{"compound": "Hf2CoN2", "space_group": "No. 139", "method": "r2SCAN", "average volume per atom [Å³/atom]": 11.6}
{"compound": "Fe3N2", "space_group": "No. 167", "system": "spins parallel", "method": "PBEsol", "average volume per atom [Å³/atom]": 8.4}
{"compound": "MgCdTe2", "space_group": "No. 123", "method": "LDA", "average volume per atom [Å³/atom]": 25.7}
{"compound": "C6H6N2OTe2", "space_group": "No. 4", "method": "rVV10", "average volume per atom [Å³/atom]": 12.3}
{"compound": "C17Fe5PdO16", "space_group": "P-1", "method": "HSE06+D3", "average volume per atom [Å³/atom]": 14.9}
{"compound": "Mn2Fe2Ni3", "space_group": "No. 160", "system": "at 15 GPa", "method": "PBEsol", "average volume per atom [Å³/atom]": 9.8}
{"compound": "Ni4Cu5Sn3", "space_group": "No. 156", "method": "PET-OMat-S (machine-learned potential)", "average volume per atom [Å³/atom]": 13.7}
{"compound": "Ca2TeF2", "space_group": "P-3m1", "system": "-0.5% biaxial strain in the (11-20) plane", "method": "LDA", "average volume per atom [Å³/atom]": 19.5}
{"compound": "Ce2FeRuSi2", "space_group": "No. 115", "method": "MACE-MPA-0 (machine-learned potential)", "average volume per atom [Å³/atom]": 19.2}
{"compound": "tetragonal yttrium disilicide", "system": "+1% biaxial strain in the (110) plane", "expt.": "unstrained YSi2 (P6/mmm): volume 17.53 Å³/atom (diffraction)", "method": "HSE06", "average volume per atom [Å³/atom]": 19.4}
{"compound": "K2BaIrO4", "space_group": "No. 119", "system": "+2% biaxial strain in the (001) plane", "method": "HSE06", "average volume per atom [Å³/atom]": 18.3}
{"compound": "RaPtCl6", "space_group": "R-3m", "method": "HSE06", "average volume per atom [Å³/atom]": 27.7}